Simulation summary

With DD-RSH-CAM, we obtain for monoclinic Rb2H2Se in C2/c (lattice fixed to that of Rb2H2Te) a calculated minimum direct band gap of 4.838 eV. Calculations on triclinic NbTe2Br2 in P-1 ((001) biaxial strain, ε = +3%) with HSE06+D3(BJ) yield a calculated minimum direct band gap of 1.168 eV. Calculations on rhombohedral InAlPAs in R3m with DSH yield a calculated minimum direct band gap of 2.122 eV. With HSE06, we obtain for rhombohedral ordered AlP0.5Sb0.5 in R3m (at 1 GPa) a calculated minimum direct band gap of 1.115 eV. With HSE06, we obtain for trigonal BiGaSO6 in P312 a calculated minimum direct band gap of 3.747 eV. With TASK, we obtain for alpha-V2O5 in Pmmn a calculated minimum direct band gap of 2.783 eV. In the lab, it shows a smallest direct gap of 2.3 eV (powder, diffuse reflectance). With GW (G0W0 from HSE06), we obtain for tetragonal NaLiMgTe2 in I-4m2 a calculated minimum direct band gap of 3.438 eV. With HSE06, we obtain for rhombohedral K2H6SiO6 in R-3 a calculated minimum direct band gap of 6.972 eV.